Q: What does HSEsol give for NaSmS$_{2}$ (space group R$\bar{3}$m, no. 166)?
A: The mass density is 4.26 g/cm^3 and the E$_{compound}$ − E$_{competing}$ phases is -88 meV/atom.

Q: What does HSE06 give for CaBi$_{2}$Te$_{4}$ (space group R$\bar{3}$m, no. 166)?
A: The computed band-gap energy is 1.2 eV.

As measured, GeSe (Pnma) has a thermal conductivity of 1.8 W/(m K) (polycrystal, 300 K).
Q: What does Boltzmann equation in PET-MAD, on a structure that the potential relaxed and DFT didn't give for germanium selenide (GeSe) (space group R3m, no. 160) (temperature: 300, grain: 20)?
A: The off-diagonal share of the lattice thermal conductivity at room temperature in an MLIP-based BTE calculation is 2.75 %, the four-phonon scattering fraction for heat-carrying phonons at room temperature (BTE, MLIP) is 9.8 %, the phonon mean free path at 50% cumulative lattice thermal conductivity at room temperature (BTE, machine-learning potential) is 11.4 nm, the BTE-calculated a-axis lattice thermal conductivity κ$_{L}$ at room temperature using a machine learning potential (MLP) is 4.59 W m-1 K-1, the bb component of the lattice thermal conductivity tensor at room temperature (BTE with MLIP force constants) is 4.59 W m-1 K-1 and the κ$_{ph}$ ∥ c (300 K, BTE, ML potential) is 2.21 W m-1 K-1.

Q: What does Meep, on r²SCAN+rVV10 with the gap of HSE06 give for La3O3Se (space group R-3)?
A: The wire-grid extinction ratio (ER) at λ = 193 nm is 40.3 dB and the wire grid polarizer transmission (193 nm) is 26 %.

Task: estimate the r2SCAN result for BaPdSi (space group P213).
Answer: E$_{form}$ -0.8 eV/atom

As measured, Cd0.25Zn0.75Se (alloy, F-43m) has a band gap of 2.46 eV (film, 15 K, photoluminescence).
Task: estimate the HSE06 result for ordered Cd$_{0.25}$Zn$_{0.75}$Se (space group P$\bar{4}$3m, no. 215).
Answer: computed lowest direct bandgap 2.04 eV, mass density 5.28 g/cm^3 and E$_{compound}$ − E$_{competing}$ phases 13 meV/atom

Q: What does r²SCANh give for AgMg2GaS4 (space group I-42m) (remark: without LO-TO splitting)?
A: The top zone-centre optical mode is 358 1/cm.

Task: estimate the r2SCAN result for Ti$_{3}$MoB$_{4}$ (space group Pm, no. 6).
Answer: modulus of elasticity in shear 205 GPa and modulus of elasticity in tension 480 GPa

Q: What does r2SCAN give for pyrite-type GeN2 (space group Pa-3)?
A: The computed lowest direct bandgap is 3.43 eV.

Q: What does HSE06 give for CaBe$_{2}$Te$_{3}$ (space group Imm2, no. 44)?
A: The E$_{form}$ is -0.8 eV/atom.

Q: What does r²SCAN, of the electrons alone, at long wavelengths give for BaMgO$_{2}$ (space group P3$_{1}$21, no. 152)?
A: The birefringence Δn is 0.021 and the index of refraction is 1.844.

Task: estimate the an optimally tuned hybrid (PBE-based) result for ordered Mg$_{0.5}$Zn$_{0.5}$O (space group Pmc2$_{1}$, no. 26).
Answer: short-range HFX fraction α$_{SR}$ (tuned) 30.7 % and spread of the WF selected for tuning 0.89 Å²

Task: estimate the r²SCAN+rVV10 result for Hf$_{3}$Si$_{2}$ (space group P4/mbm, no. 127).
Answer: net magnetic moment μ 0.0 μ_B/atom

Q: What does r2SCAN give for ThCr2Si2-type ScCo$_{2}$Si$_{2}$?
A: The mass density is 5.43 g/cm^3, the E$_{compound}$ − E$_{competing}$ phases is -58 meV/atom, the cohesive energy per atom is 5.28 eV/atom and the DOS(E$_{F}$) is 0.42 per eV per atom.

Task: estimate the HSE06+D3 result for ZnBeTe$_{2}$ (space group P$\bar{4}$m2, no. 115).
Answer: net magnetic moment μ 0.0 μ_B/atom

Task: estimate the r²SCAN, for the best-conducting or the mean polarisation result for Mg$_{5}$In$_{2}$ (space group Ibam, no. 72) (remark: above a zero of ε1 at 1.05 eV that is too damped to count).
Answer: lowest plasmon energy (best-conducting or mean polarization) 11.49 eV

Task: estimate the r2SCAN result for SrVSe$_{3}$ (space group P2$_{1}$, no. 4).
Answer: net magnetic moment μ 0.2 μ_B/atom

Task: estimate the r2SCAN result for the TiCu$_{5}$(10$\bar{1}$0) surface (space group P$\bar{6}$2m, no. 189).
Answer: γ$_{surf}$ 1.9 J/m2

In experiments on SrCuSF (P4/nmm), the band gap is 3.1 eV.
Q: What does HSE06 give for SrCuSF (space group P4/nmm, no. 129)?
A: The computed band-gap energy is 3.0 eV.

Task: estimate the r²SCAN+U result for pyrophanite (manganese titanate) (space group R$\bar{3}$, no. 148).
Answer: lowest optical phonon frequency at Γ 164 1/cm

Task: estimate the r2SCAN result for LuAlSi (space group Cmcm, no. 63).
Answer: E$_{form}$ -0.6 eV/atom

Q: What does r2SCAN give for LiGeTe$_{2}$ (space group P$\bar{1}$, no. 2)?
A: The computed band-gap energy is 0.7 eV.

Task: estimate the r2SCAN result for the (110) surface of Li2CuCoO4 (space group Imma).
Answer: γ$_{surf}$ 1.0 J/m2

Task: estimate the r2SCAN result for Y2PdSb2 (space group P-4m2).
Answer: mass density 6.62 g/cm^3, E$_{compound}$ − E$_{competing}$ phases 48 meV/atom, cohesive energy per atom 4.74 eV/atom and DOS(E$_{F}$) 0.13 per eV per atom